First-principles data

hcp lutetium by BEEF-vdW -> V/N 29.3 Å³ per atom [experiment: volume = 29.50 Å³/atom (diffraction)]
Cs2Hg3S4 (Ibam) by r²SCAN -> V/N 30.1 Å³ per atom [experiment: volume = 29.19 Å³/atom (293 K, diffraction)]
Cu3Au-type PtCu3 by SCAN -> V/N 12.3 Å³ per atom
ZnCr2Se4 (Fd-3m) by vdW-DF2 -> V/N 23.1 Å³ per atom
cubic CaTiO3 (Pm-3m) by r2SCAN+D3 -> V/N 11.3 Å³ per atom [experiment: CaTiO3 (Pnma): volume = 11.17 Å³/atom (diffraction)]
K2Si2O5 (potassium disilicate) (Cc) by HSE06 -> V/N 15.6 Å³ per atom [experiment: volume = 15.15 Å³/atom (150 K, diffraction)]
sulvanite Cu3VS4 (P-43m) by SCAN -> V/N 19.2 Å³ per atom [experiment: volume = 19.59 Å³/atom (diffraction)]
half-Heusler LuPtBi (F-43m) by AM05 -> V/N 23.8 Å³ per atom
Li2ZnGe (F-43m) by SCAN -> V/N 14.0 Å³ per atom [experiment: volume = 14.28 Å³/atom (diffraction)]
Dy3Ga5O12 garnet by PBEsol -> V/N 11.5 Å³ per atom [experiment: volume = 11.65 Å³/atom (300 K, diffraction)]
GdCd4O(BO3)3 (Cm) by r2SCAN+rVV10 -> V/N 11.9 Å³ per atom [experiment: volume = 12.04 Å³/atom (293 K, diffraction)]
RuO2 (P42/mnm) by PBE+D3 -> V/N 10.5 Å³ per atom [experiment: volume = 10.45 Å³/atom (diffraction)]